Simulation summary

## TaW3 (No. 71), -2% equibiaxial strain in (001)
r2SCAN+SOC results
atomic volume: 16.0 Å3/atom

## Ag2MgSiO4 (No. 12)
PBEsol+D3(BJ) results
atomic volume: 11.0 Å3/atom

## YScO3 (No. 74)
DFT (r2SCAN) results
atomic volume: 12.5 Å3/atom

## 2H-BaNiO3 (No. 194)
DFT-PBEsol results
atomic volume: 12.9 Å3/atom
experiment: volume = 13.20 Å³/atom (diffraction)